PdAgO2 (space group Pmmm, no. 47); PET-OMAD-S (machine-learned potential); minimum optical phonon frequency ω_min at the Γ point (imaginary modes negative) 106.3 cm⁻¹
GaInB2N4 (space group I-42m, no. 121), -1.6% uniaxial strain along [001]; DFT (r2SCAN); strain energy 2.659 meV atom⁻¹; uniaxial stress (+ tensile, − compressive) -5.508 GPa
TiHfCo4Si4 (space group Cmmm, no. 65); DFT (r2SCAN); electronic DOS in a window of about ±0.2 eV centered on the Fermi energy 0.460 states/eV per atom
GaInO3 (space group R3c, no. 161), -0.75% biaxial strain in the (0001) plane; DFT (r2SCAN); strain energy 1.655 meV atom⁻¹; mean in-plane stress (negative in compression) -3.238 GPa
Au4MnHf (space group P4/mmm, no. 123); vdW-DF; calculated E_gap 0.00 eV
Be2HgZnSe4 (space group Cm), +3.6% shear strain between [100] and [010]; DFT (LDA); calculated Eg^dir 0.934 eV
CdBeGeS3O (space group P1, no. 1), -2% biaxial strain in the (010) plane; DFT-PBEsol; mean atomic volume 17.9 Å³/atom
GaGe (space group P4/nmm, no. 129); DFT-PBEsol; electronic DOS in a window of about ±0.2 eV centered on the Fermi energy 0.447 states/eV per atom; direction-averaged Drude plasma frequency 12.05 eV; bare in-plane plasma frequency ωp,ab 11.93 eV; unscreened plasma frequency along c 12.29 eV; ρ0λ averaged over transport directions 5.326 10⁻¹⁶ Ω m²; ρ0λ within the basal plane 5.337 10⁻¹⁶ Ω m²
AlAu2Hf (space group P63/mmc, no. 194); hybrid DFT (HSE06); ΔEf -0.52 eV per atom
In2Ag2Se3S (space group Pm, no. 6), +2% uniaxial strain along [010]; hybrid DFT (HSE06); strain energy 1.400 meV atom⁻¹; uniaxial stress (+ tensile, − compressive) 0.831 GPa
Zn2SiO4 (zinc silicate) (space group I-42m, no. 121), at 6 GPa; TASK; calculated E_gap 4.68 eV [measured: Zn2SiO4 (willemite, R-3) at ambient pressure: band gap = 5.4 eV]
Ga3CuAs2Te2 (space group P-4m2, no. 115), -0.5% biaxial strain in the (110) plane; DFT-PBEsol; mean atomic volume 24.6 Å³/atom
ZrVS3Se (space group Cm, no. 8); r2SCAN+D3(BJ); mean distance d_avg of the 6 nearest atoms from the V site 2.452 angstrom
SrAl2O4 (strontium aluminate) (space group Fd-3m, no. 227); HISS; calculated E_gap 5.99 eV [measured: SrAl2O4 (P21): optical gap = 6.5 eV (onset of fundamental absorption in VUV spectra)]
CaHf2Ir2 (space group I4/mmm); rSCAN; calculated E_gap 0.00 eV
Pt2Ru4WTa (space group I4/mmm, no. 139); optPBE-vdW; electronic DOS in a window of about ±0.2 eV centered on the Fermi energy 0.609 states/eV per atom; Hill-averaged shear modulus GH 173.1 GPa; modulus of elasticity (Hill average) 432.7 GPa; single-crystal elastic constant C11 528.5 GPa; single-crystal elastic constant C12 120.1 GPa; single-crystal elastic constant C13 217.1 GPa
pyrite-type magnesium fluoride, at 8 GPa; DFT (r2SCAN); mean atomic volume 9.3 Å³/atom [measured: MgF2 (P42/mnm) at ambient pressure: volume = 10.73 Å³/atom (diffraction)]
SrBa (space group P63/mmc, no. 194); r2SCAN+SOC; ΔEf 0.02 eV per atom
Y3As2Bi (space group P-3m1, no. 164), -0.8% biaxial strain in the (0001) plane; hybrid DFT (HSE06); calculated E_gap 0.00 eV
AuCs3SeS (space group R3c, no. 161); DFT (r2SCAN); minimum optical phonon frequency ω_min at the Γ point (imaginary modes negative) 37.79 cm⁻¹; average ε∞ 3.473; directionally averaged long-wavelength refractive index 1.863; birefringence Δn (ne − no) 0.245
Se (space group I4/mmm); r2SCAN+D3(BJ) (remark: doubtful: the cell's symmetry or starting geometry may have kept it from a lower structure); calculated E_gap 0.00 eV [measured: Se (hexagonal, P3121): band gap = 1.74 eV (300 K)]
SnCsO6I (space group P312, no. 149); hybrid DFT (HSE06); minimum optical phonon frequency ω_min at the Γ point (imaginary modes negative) 50.95 cm⁻¹
GeS2 (germanium(IV) sulfide) (space group P21/c, no. 14); rVV10; minimum optical phonon frequency ω_min at the Γ point (imaginary modes negative) 61.80 cm⁻¹
Nb2Ge3 (space group I4/mmm, no. 139); DFT (r2SCAN); ΔEf -0.17 eV per atom